trigonal Ta₃MoC₂ (space group P3m1, No. 156) | PET-MAD-S 1.6 (machine-learned potential) | bulk modulus K 244 GPa
InGaAlP3 (space group Imm2) | DFT (PBEsol) | lattice parameter along the a axis 3.948 Å | b lattice parameter 3.955 Å | unit-cell parameter c 16.81 Å | density ρ 3.852 g/cm^3 | nearest-neighbor distance averaged over all atoms 2.397 Å
tetragonal AgGaTe₂ (space group I-42d, No. 122) | DFT (PBE) | formation enthalpy -0.25 eV/atom [measured: formation enthalpy -140.2 kJ/mol]
trigonal Ca₃CdHg₂ (space group P-3m1, No. 164) | PET-OMAD-S (machine-learned potential) | bulk modulus K 38 GPa
Pt, at 10 GPa | PET-OMAD-S (machine-learned potential) | G_H 53.45 GPa | Hill Young's modulus E_H 151.8 GPa | second-order elastic constant C11 358.7 GPa | second-order elastic constant C12 295.2 GPa | second-order elastic constant C44 75.80 GPa | VRH Poisson's ratio 0.420 [measured: Pt (Fm-3m) at ambient pressure: shear modulus 61 GPa (polycrystal, 291 K, pure, cast), C44 77 GPa (extrapolated to 0 K); Pt (cubic, Fm-3m) at ambient pressure: C11 347 GPa (single crystal, 298 K); Pt (face-centered cubic, Fm-3m) at ambient pressure: Young's modulus 171 GPa; Pt (fcc, Fm-3m) at ambient pressure: C12 251 GPa, Poisson's ratio 0.39 (293 K)]
cubic CuS₂ (space group Pa-3, No. 205) | hybrid DFT (HSE06) | calculated band gap 0.00 eV [measured: band gap 0 eV (a metal, no gap)]
Ti2NbCN2 (space group I4/mmm) | DFT (r2SCAN) | out-of-plane (c-axis) ρλ product 20.36 10⁻¹⁶ Ω m² | VRH Poisson's ratio 0.219 | longitudinal acoustic velocity (polycrystalline average) 9.587 km/s | polycrystalline shear wave velocity 5.753 km/s | elastic Debye temperature θ_D 875.4 K
tetragonal ordered Mg₀.₅Zn₀.₅O (space group P4/mmm, No. 123), +1.5% shear strain between [001] and [100] | DFT (r2SCAN) | energy relative to the unstrained structure 0.814 meV atom⁻¹ | tangential stress 1.841 GPa
trigonal Hf₂TaC₂N (space group P-3m1, No. 164) | DFT (PBEsol) | lattice parameter along the a axis 3.198 Å | unit-cell parameter c 7.800 Å | density ρ 13.84 g/cm^3 | nearest-neighbor distance averaged over all atoms 2.250 Å
Mg2Si (space group Fm-3m), +3% uniaxial strain along [001] | PW91 | energy relative to the unstrained structure 6.374 meV atom⁻¹ | uniaxial stress (tension positive) 3.161 GPa
WC-type MoC, at 5 GPa | DFT (PBEsol) | volumetric change -1.306 %
AlB2-type ZrB₂, +0.5% biaxial strain in the (10-10) plane | DFT (PBEsol) | calculated band gap 0.00 eV
tetragonal GaAl₂N₃ (space group I4/mmm, No. 139), -2.25% biaxial strain in the (100) plane | DFT (PBE) | V/N 8.7 Å³/atom
cubic ZnIn₂ (space group Fm-3m, No. 225), on the lattice of AuIn2 | DFT (r2SCAN) | density of states within about 0.2 eV of the Fermi energy 0.344 states/eV per atom | Drude plasma energy ħω_p averaged over directions 8.528 eV | bulk resistivity × MFP, directional mean 9.498 10⁻¹⁶ Ω m²
tetragonal InAl₂NAs₂ (space group I-4m2, No. 119), +2% biaxial strain in the (001) plane | DFT (r2SCAN) | V/N 19.4 Å³/atom
tetragonal ordered In₀.₅Al₀.₅P (space group P-4m2, No. 115), +1.6% uniaxial strain along [110] | PET-OMat-S (machine-learned potential) | V/N 23.6 Å³/atom
L12 ScGa₃ (space group Pm-3m, No. 221) | DFT (PBEsol) | bulk modulus K 83 GPa
trigonal In₂GaN₃ (space group P-3m1, No. 164), on the lattice of Sc2GaN3 | DFT (PBEsol) | nearest-neighbor distance averaged over all atoms 2.174 Å | average distance from the In site to its 6 nearest neighbors 2.239 Å
trigonal In₃Sb₂As (space group P3m1, No. 156) | DFT (PBEsol) | V/N 32.4 Å³/atom
Laves phase KBi₂ | DFT (PBEsol) | lattice parameter along the a axis 9.406 Å | density ρ 7.296 g/cm^3 | nearest-neighbor distance averaged over all atoms 3.517 Å [measured: a = 9.5 Å (C15 (Cu2Mg type))]
CdTe, +2.4% uniaxial strain along [110], other dimensions held | WC | calculated min. direct gap 0.500 eV [measured: unstrained CdTe (β, F-43m): band gap 1.44 eV (300 K)]
nickeline (NiAs) (space group P63/mmc), -1% biaxial strain in the (11-20) plane | DFT (r2SCAN) | density of states within about 0.2 eV of the Fermi energy 0.483 states/eV per atom | mean magnitude of the group velocity on the Fermi surface 6.279 10⁵ m/s | Drude plasma energy ħω_p averaged over directions 6.734 eV | bulk resistivity × MFP, directional mean 8.424 10⁻¹⁶ Ω m²
alpha-Zr, +2.4% uniaxial strain along [11-20] | DFT (PBE) (remark: doubtful) | mean magnitude of the group velocity on the Fermi surface 2.927 10⁵ m/s
wurtzite InN (space group P63mc), +2.4% uniaxial strain along [11-20] | PBEsol on HSE06 bands + spin-orbit coupling | isotropically averaged electron mobility μ_e at 300 K 4917 cm²/Vs | μ_n (∥ stress, 300 K) 5028 cm²/Vs | electron mobility μ_e at 300 K averaged over directions normal to the stress axis 4862 cm²/Vs | directionally averaged hole mobility at 300 K 81.53 cm²/Vs | average hole mobility perpendicular to the stress at 300 K 97.34 cm²/Vs [measured: InN (wurtzite, P63mc): electron mobility 3200 cm²/(V s) (298 K, low doping); unstrained InN (wurtzite, P63mc): hole mobility 30 cm²/(V s) (300 K)]
half-Heusler TiNiSi | WC | calculated band gap 0.79 eV
half-Heusler LiCdN (space group F-43m, No. 216) | DFT (PBEsol) | V/N 12.5 Å³/atom
tetragonal AlBAs₂ (space group P-4m2, No. 115), -0.5% uniaxial strain along [100] | PBEsol on HSE06 bands + spin-orbit coupling (remark: doubtful) | isotropically averaged electron mobility μ_e at 300 K 204.3 cm²/Vs | μ_n (∥ stress, 300 K) 159.2 cm²/Vs | directionally averaged hole mobility at 300 K 813.7 cm²/Vs | 300 K mobility of holes in the loading direction 1208 cm²/Vs | average hole mobility perpendicular to the stress at 300 K 616.4 cm²/Vs
γ-TiAl | PET-MAD-S 1.6 (machine-learned potential) | V/N 16.1 Å³/atom
rhombohedral Ba₂N (space group R-3m, No. 166), +2.4% biaxial strain in the (0001) plane, other dimensions held | r2SCAN+D4 | density of states within about 0.2 eV of the Fermi energy 0.467 states/eV per atom | mean magnitude of the group velocity on the Fermi surface 3.441 10⁵ m/s
Na2Te (space group Fm-3m), at 1.5 GPa | PW91 | V/N 30.6 Å³/atom [measured: Na2Te (Fm-3m) at ambient pressure: volume 32.42 Å³/atom (diffraction)]
KYO2 (space group R-3m) | DFT (PBEsol) | CBM effective mass 0.68 m_0
LiAg3 (space group Pm-3m) | DFT (PBEsol) | bulk modulus K 86 GPa